Ga5InP6 in #156 by GFN1-xTB (tight binding) => second-order elastic constant C44 32.35 GPa, Poisson's ratio (Voigt–Reuss–Hill average) 0.288, empirical Vickers hardness estimate 5.295 GPa, isotropic aggregate V_P 5.479 km s⁻¹, v_t (polycrystal) 2.990 km s⁻¹, Debye temperature derived from elastic moduli 349.6 K
chalcopyrite ZnSnAs2 by LDA => second-order elastic constant C44 42.91 GPa, Poisson's ratio (Voigt–Reuss–Hill average) 0.282, isotropic aggregate V_P 4.383 km s⁻¹, v_t (polycrystal) 2.415 km s⁻¹, Debye temperature derived from elastic moduli 274.4 K; vs measured: transverse speed of sound = 2.49 km/s, Debye temperature = 271 K (chalcopyrite)
Bi3Te2Se in #156 by GFN1-xTB (tight binding) => second-order elastic constant C44 27.14 GPa, Poisson's ratio (Voigt–Reuss–Hill average) 0.375
Sr2NbSnO6 in #123 by SevenNet-l3i5 (machine-learned potential) => second-order elastic constant C44 55.62 GPa, Poisson's ratio (Voigt–Reuss–Hill average) 0.289, isotropic aggregate V_P 6.515 km s⁻¹, v_t (polycrystal) 3.551 km s⁻¹, Debye temperature derived from elastic moduli 490.3 K
CdZnS2 in #156 by Stillinger-Weber (force field) => second-order elastic constant C44 31.84 GPa
ZrSi5N8 in R-3m by SevenNet-l3i5+D3(BJ) (machine-learned potential) => second-order elastic constant C44 164.7 GPa, Poisson's ratio (Voigt–Reuss–Hill average) 0.237, isotropic aggregate V_P 10.60 km s⁻¹, v_t (polycrystal) 6.221 km s⁻¹, Debye temperature derived from elastic moduli 981.4 K
Au in #139 by r2SCAN => second-order elastic constant C44 32.86 GPa
BiBa2NbO6 in P4/mmm by MACE-MPA-0 (machine-learned potential) => second-order elastic constant C44 30.87 GPa
HgZnSe2 in #156 by PBE => second-order elastic constant C44 16.11 GPa, Poisson's ratio (Voigt–Reuss–Hill average) 0.333, isotropic aggregate V_P 3.318 km s⁻¹, v_t (polycrystal) 1.659 km s⁻¹, Debye temperature derived from elastic moduli 184.6 K
Cd7S4Se3 in #160 by Stillinger-Weber (force field) => second-order elastic constant C44 34.08 GPa, Poisson's ratio (Voigt–Reuss–Hill average) 0.238, isotropic aggregate V_P 4.506 km s⁻¹, v_t (polycrystal) 2.642 km s⁻¹, Debye temperature derived from elastic moduli 294.2 K
HfZrNO in #160 by MACE-MPA-0 (machine-learned potential) => second-order elastic constant C44 66.54 GPa, Poisson's ratio (Voigt–Reuss–Hill average) 0.355, isotropic aggregate V_P 5.566 km s⁻¹, v_t (polycrystal) 2.639 km s⁻¹, Debye temperature derived from elastic moduli 382.6 K
In2PAs in #115 by LDA => second-order elastic constant C44 40.82 GPa, Poisson's ratio (Voigt–Reuss–Hill average) 0.295, empirical Vickers hardness estimate 4.646 GPa, isotropic aggregate V_P 4.438 km s⁻¹, v_t (polycrystal) 2.392 km s⁻¹, Debye temperature derived from elastic moduli 268.7 K
Li4SrSe2I2 in #123 by PET-OMat-S (machine-learned potential) => second-order elastic constant C44 7.77 GPa, Poisson's ratio (Voigt–Reuss–Hill average) 0.284, isotropic aggregate V_P 3.293 km s⁻¹, v_t (polycrystal) 1.810 km s⁻¹, Debye temperature derived from elastic moduli 196.2 K
YSc2In3N6 in #156 by PET-OMAD-S (machine-learned potential) => second-order elastic constant C44 84.81 GPa, Poisson's ratio (Voigt–Reuss–Hill average) 0.263, isotropic aggregate V_P 6.763 km s⁻¹, v_t (polycrystal) 3.833 km s⁻¹, Debye temperature derived from elastic moduli 548.7 K
GaAlPSb in #156 by MACE-MPA-0 (machine-learned potential) => second-order elastic constant C44 29.93 GPa, Poisson's ratio (Voigt–Reuss–Hill average) 0.284, empirical Vickers hardness estimate 4.668 GPa, isotropic aggregate V_P 5.016 km s⁻¹, v_t (polycrystal) 2.755 km s⁻¹, Debye temperature derived from elastic moduli 311.0 K
AlMoN2 in #164 by PET-OMat-S (machine-learned potential) => second-order elastic constant C44 200.1 GPa, Poisson's ratio (Voigt–Reuss–Hill average) 0.220, isotropic aggregate V_P 9.082 km s⁻¹, v_t (polycrystal) 5.442 km s⁻¹, Debye temperature derived from elastic moduli 852.0 K
Mg3Fe3As4 in P-43m by PET-OMat-S (machine-learned potential) (remark: not the ground state) => second-order elastic constant C44 26.10 GPa
Cu3Au-type ScPt3 by r2SCAN+rVV10 => second-order elastic constant C44 128.9 GPa, Poisson's ratio (Voigt–Reuss–Hill average) 0.300, isotropic aggregate V_P 4.693 km s⁻¹, v_t (polycrystal) 2.510 km s⁻¹, Debye temperature derived from elastic moduli 333.6 K
Zn6SSe3Te2 in P3m1 by Stillinger-Weber (force field) => second-order elastic constant C44 27.64 GPa
Ga5Sb3Bi2 in #160 by PET-OMat-S (machine-learned potential) => second-order elastic constant C44 21.16 GPa
Y2Si3N4O3 in #113 by MACE-MPA-0 (machine-learned potential) => second-order elastic constant C44 75.96 GPa, Poisson's ratio (Voigt–Reuss–Hill average) 0.266, isotropic aggregate V_P 8.305 km s⁻¹, v_t (polycrystal) 4.691 km s⁻¹, Debye temperature derived from elastic moduli 678.7 K
KBiF4 in #166 by SevenNet-l3i5 (machine-learned potential) => second-order elastic constant C44 19.74 GPa, Poisson's ratio (Voigt–Reuss–Hill average) 0.288, isotropic aggregate V_P 3.700 km s⁻¹, v_t (polycrystal) 2.019 km s⁻¹, Debye temperature derived from elastic moduli 257.2 K
C40 TaSi2 in #181 by PET-OMAD-S (machine-learned potential) => second-order elastic constant C44 119.8 GPa, Poisson's ratio (Voigt–Reuss–Hill average) 0.213, isotropic aggregate V_P 6.167 km s⁻¹, v_t (polycrystal) 3.724 km s⁻¹, Debye temperature derived from elastic moduli 504.8 K; vs measured: C44 = 143.7 GPa (resonant ultrasound spectroscopy), Poisson's ratio = 0.1892 (single crystal, resonant ultrasound spectroscopy), Debye temperature = 552 K (from elastic constants, resonant ultrasound)
IrCu2Al in #160 by PET-OMat-S (machine-learned potential) => second-order elastic constant C44 33.33 GPa, Poisson's ratio (Voigt–Reuss–Hill average) 0.407, isotropic aggregate V_P 4.510 km s⁻¹, v_t (polycrystal) 1.789 km s⁻¹, Debye temperature derived from elastic moduli 256.2 K